According to PBE, CuCrO2 (copper(I) chromite) in C2/m, #12 has an average volume per atom of 11.0 Å3/atom. In the lab, CuCrO2 (R-3m) shows a volume of 10.91 Å³/atom (diffraction).